Within rSCAN, cubic metallic silver (Ag) (Im$\bar{3}$m) is found to have a density of states within about 0.2 eV of the Fermi energy of 0.272 states/eV per atom and a mean Fermi velocity ⟨v$_F$⟩ of 14.37 10⁵ m/s. orthorhombic Ag$_3$CuLaSi$_2$ (Amm2) was studied in N12, where its density of states within about 0.2 eV of the Fermi energy equals 0.344 states/eV per atom. Within vdW-DF-C09, Sb2B3N3P2 (R3m) is found to have a density of states within about 0.2 eV of the Fermi energy of 0.223 states/eV per atom. ZnPb4Se2Te3 (C2/m) (on the lattice of ZnHg4Se2Te3) was studied in DFT-r2SCAN, where its density of states within about 0.2 eV of the Fermi energy equals 0.043 states/eV per atom. Within BEEF-vdW, tetragonal CdGaFe$_6$ (P4/mmm) (using the Fe$_6$GaIn cell parameters) is found to have a density of states within about 0.2 eV of the Fermi energy of 0.647 states/eV per atom, a near-E$_F$ spin polarization of -66.50 % and a highest spin moment of any atom of 2.601 μ_B. In the lab, CdGeAs2 (I-42d) shows a shear modulus of 28 GPa and a Young's modulus of 76 GPa. Within DFT-r2SCAN, tetragonal cadmium germanium diarsenide (CdGeAs$_2$) (P$\bar{4}$m2) is found to have a density of states within about 0.2 eV of the Fermi energy of 0.125 states/eV per atom, a modulus of rigidity (Hill average) of 25.99 GPa, a Young's modulus (Voigt–Reuss–Hill average) of 68.19 GPa, an elastic stiffness coefficient c$_{11}$ of 92.40 GPa, an elastic stiffness coefficient c$_{12}$ of 36.58 GPa and an elastic stiffness coefficient c$_{13}$ of 47.62 GPa. In experiments on Mn3Ge (D0_22, I4/mmm), the magnetic anisotropy constant is 0.91 MJ/m³ (298 K). In experiments on Mn3Ge (hexagonal, breathing kagome, P63/mmc), the ordered moment is 2.2 μB (for Mn, 10 K, polarized neutron diffraction). cubic Mn$_3$Ge (Pm$\bar{3}$m) was studied in WC, where its density of states within about 0.2 eV of the Fermi energy equals 1.133 states/eV per atom, its mean Fermi velocity ⟨v$_F$⟩ equals 1.843 10⁵ m/s, its near-E$_F$ spin polarization equals 63.26 %, its highest spin moment of any atom equals 1.643 μ_B, its magnetocrystalline anisotropy energy (positive for an easy axis) equals 0.000 meV per atom and its uniaxial magnetocrystalline anisotropy constant K$_u$ (positive for easy axis) equals 0.000 MJ/m³. Within DFT-PBEsol, monoclinic HfScLu$_3$N$_4$ (Cm) is found to have a density of states within about 0.2 eV of the Fermi energy of 0.295 states/eV per atom.